Calculated properties

FeNbO4 (F222) by r²SCAN+rVV10 → volume per atom 12.2 Å3/atom; vs expt.: FeNbO4 (P2/c): volume = 10.82 Å³/atom (diffraction)
V2S3 (R-3c) by r2SCAN → volume per atom 15.6 Å3/atom
LiFeI4 (I-4) by HSE06 → volume per atom 43.1 Å3/atom
ordered CaSnAs0.5P0.5 (P4mm) by optB88-vdW → volume per atom 27.3 Å3/atom
Rb2AgAlCl6 (Fm-3m) by PBEsol → volume per atom 24.9 Å3/atom
Cu3Au3Ga2 (Fmmm) by PET-OMAD-S (machine-learned potential) → volume per atom 14.5 Å3/atom
MgCdO2 (Pmmn) by PET-OMAD-S (machine-learned potential) → volume per atom 11.3 Å3/atom
TiMo2SiC4 (P3m1) by r2SCAN → volume per atom 12.1 Å3/atom
La2Al3Sn (Pmm2) by SevenNet-0 (machine-learned potential) → volume per atom 26.1 Å3/atom
Sr2MgP2 (Cmc21) by PET-MAD-S 1.6+D3(BJ) (machine-learned potential) → volume per atom 26.4 Å3/atom
V5Ir (Cmmm) by HSE06 → volume per atom 13.0 Å3/atom
TiNbSiC (P-6m2) by LDA → volume per atom 13.0 Å3/atom